DFT-LDA gives RbIBr2 in R-3m a calculated band gap of 1.79 eV. HSE06 hybrid DFT gives ordered BaAgAs$_{0.5}$P$_{0.5}$ in P$\bar{6}$m2, no. 187 an elastic Debye temperature of 257.4 K. HSE12s gives PdCu$_{4}$ in I4/m, no. 87 (uniaxial strain ε = +0.75% along [001]) a volume of 12.8 Å³ per atom. Measurements on unstrained PdCu4 (P42/m) find a volume of 12.44 Å³/atom (diffraction). HISS predicts that CsCl-type CoHf (lattice parameters set to CoIn values) has a density of states within about 0.2 eV of the Fermi level of 0.231 states/eV per atom, a spin polarisation near the Fermi level of 86.56 % and a largest spin moment on one atom of 1.796 μB. DFT (PBEsol) gives isoferroplatinum (FePt$_{3}$) (uniaxial strain ε = +3% along [110]) (remark: not the ground state; without LO-TO splitting) a highest zone-center phonon of 193 cm⁻¹. DSH predicts that rocksalt baria in Fm$\bar{3}$m, no. 225 (+1.2% isotropic strain within the (001) plane) has a calculated band gap of 4.62 eV. When unstrained BaO (NaCl structure, Fm-3m) is measured, the band gap is 3.98 eV (2 K, direct, at X). HSE06 hybrid DFT predicts that ordered Cd$_{0.5}$Zn$_{0.5}$S in P$\bar{4}$m2, no. 115 (uniaxial strain ε = -0.8% along [001]) has a calculated band gap of 2.39 eV. DFT (PBEsol) predicts that CsRbCaCl$_{4}$ in I4mm, no. 107 (-1.2% isotropic strain within the (001) plane) (remark: without LO-TO splitting) has a highest zone-center phonon of 313 cm⁻¹. r²SCAN+rVV10 gives Ga$_{2}$Se$_{2}$Te in R$\bar{3}$m, no. 166 (biaxially strained by +1% in the (0001) plane, cell otherwise fixed) a lowest optical phonon at the zone centre (negative if imaginary) of -55.49 cm⁻¹. HSE06 hybrid DFT gives BaLaMg$_{2}$ in P4/mmm, no. 123 an elastic Debye temperature of 198.8 K. r2SCAN meta-GGA predicts that ordered Hg$_{0.4}$Zn$_{0.6}$S$_{0.2}$Se$_{0.8}$ in R3m, no. 160 has a lowest optical phonon at the zone centre (negative if imaginary) of 19.81 cm⁻¹, a mean lattice thermal conductivity at 300 K of 1.721 W/(m K), a lattice thermal conductivity across the c axis at 300 K of 2.201 W/(m K) and a mean lattice thermal conductivity at 300 K with a single isotope of each element of 1.755 W/(m K). OFR2 predicts that ordered In$_{0.75}$Ga$_{0.25}$P$_{0.25}$Sb$_{0.75}$ in R3m, no. 160 (at 0.5 GPa) has a density of states within about 0.2 eV of the Fermi level of 0.037 states/eV per atom. PBEsol+DMFT predicts that Ti6PtAg in Pm-3 has a largest lasting moment of a d shell in the paramagnet of 0.225 μB, a largest instantaneous moment of a d shell of 1.661 μB and a mass enhancement of the quasiparticles of 1.232. G0W0+BSE predicts that scandium orthoaluminate in Pmc2$_{1}$, no. 26 (lattice parameters set to YAlO$_{3}$ values) has a binding energy of the lowest direct exciton of 0.762 eV and a refractive index at 589 nm with excitons of 2.029. MS-B86bl gives PbHfO3 in R3m (at 5 GPa) a calculated smallest direct gap of 3.121 eV. Experimentally, PbHfO3 (perovskite, Pbam) at ambient pressure has a band gap of 3.4 eV (optical measurement). HSE06 hybrid DFT gives CoNiB2 in Amm2 (remark: without LO-TO splitting) a highest zone-center phonon of 765 cm⁻¹.